| crystal | space group | system | functional | remark | highest-frequency Γ mode without LO–TO splitting [1/cm] | experiment |
|---|---|---|---|---|---|---|
| Hg3SnSTe3 | Pmm2, No. 25 | - | PBEsol | without LO-TO splitting | 233 | - |
| Zn2N | Pnnm | on the lattice of Co2N | PET-OMat-S (machine-learned potential) | without LO-TO splitting | 708 | - |
| Bi3O4Cl | P4/mmm, No. 123 | - | PBEsol | without LO-TO splitting | 496 | - |
| pyrite-type SnN2 | - | - | PBEsol | without LO-TO splitting | 899 | - |
| ordered Mg0.6Hg0.4Te | R3m, No. 160 | - | HSE06 | without LO-TO splitting | 273 | - |
| CuAuLa2Ge2 | P-6m2, No. 187 | - | PBEsol | without LO-TO splitting | 210 | - |
| 4H-SnS2 | - | sheared by +5.4% between the [0001] and [1-100] axes | PET-OMAD-S+D3(BJ) (machine-learned potential) | doubtful: it relaxed to a cell whose proportions differ from the given one's by over 8%; without LO-TO splitting | 354 | unstrained SnS2 (P-3m1): highest zone-centre phonon = 339 cm⁻¹ (single crystal, room-temperature far-infrared reflectivity) |
| ordered ZnS0.6Se0.2Te0.2 | R3m, No. 160 | - | MACE-MPA-0 (machine-learned potential) | without LO-TO splitting | 309 | - |
| ordered MgP0.5Sb1.5 | Cmc2_1, No. 36 | - | r²SCAN | without LO-TO splitting | 328 | - |
| C54 TiSi2 | Fddd, No. 70 | (001) in-plane biaxial strain of -3.6% | HSE06 | without LO-TO splitting | 455 | - |
| Cs2PoBrCl5 | I4mm, No. 107 | (100) in-plane biaxial strain of +1% | r²SCAN | without LO-TO splitting | 275 | - |
| ordered Cd0.5Hg0.25Zn0.25Se0.75S0.25 | Pmm2, No. 25 | - | PBEsol | without LO-TO splitting | 266 | - |
| NbLu2LiO6 | R3, No. 146 | - | HSE03+SOC | without LO-TO splitting | 743 | - |
| ordered AgGaS1.5Te0.5 | C2, No. 5 | (010) in-plane biaxial strain of +0.75% | revPBE0 | without LO-TO splitting | 338 | - |
| ordered Sn0.5Ge0.5 | C2/m, No. 12 | - | PET-OMat-S (machine-learned potential) | without LO-TO splitting | 248 | - |
| AlNaSe2 | C2/c, No. 15 | (001) in-plane biaxial strain of -0.8% | r²SCAN | without LO-TO splitting | 423 | - |
| Ta2Si | P-3m1, No. 164 | - | PBEsol | without LO-TO splitting | 423 | - |
| AsGa3N4 | R3m | - | r²SCAN | without LO-TO splitting | 615 | - |
| TaCsO3 | R-3, No. 148 | - | HSE06 | without LO-TO splitting | 787 | - |
| HgScRbBr6 | P312, No. 149 | - | r²SCAN | without LO-TO splitting | 242 | - |
| Sn2HfS6 | R-3, No. 148 | under an applied pressure of 1 GPa | PET-OMAD-S+D3(BJ) (machine-learned potential) | without LO-TO splitting | 335 | - |
| CdPb3S2Se2 | R3m, No. 160 | -4.5% [11-20] uniaxial strain | PET-OMAD-S (machine-learned potential) | without LO-TO splitting | 236 | - |
| Al3CuRu2 | Cmmm, No. 65 | - | HSE06 | without LO-TO splitting | 392 | - |
| Pb3Ti4Y4Ge | I4mm, No. 107 | - | PBEsol | without LO-TO splitting | 233 | - |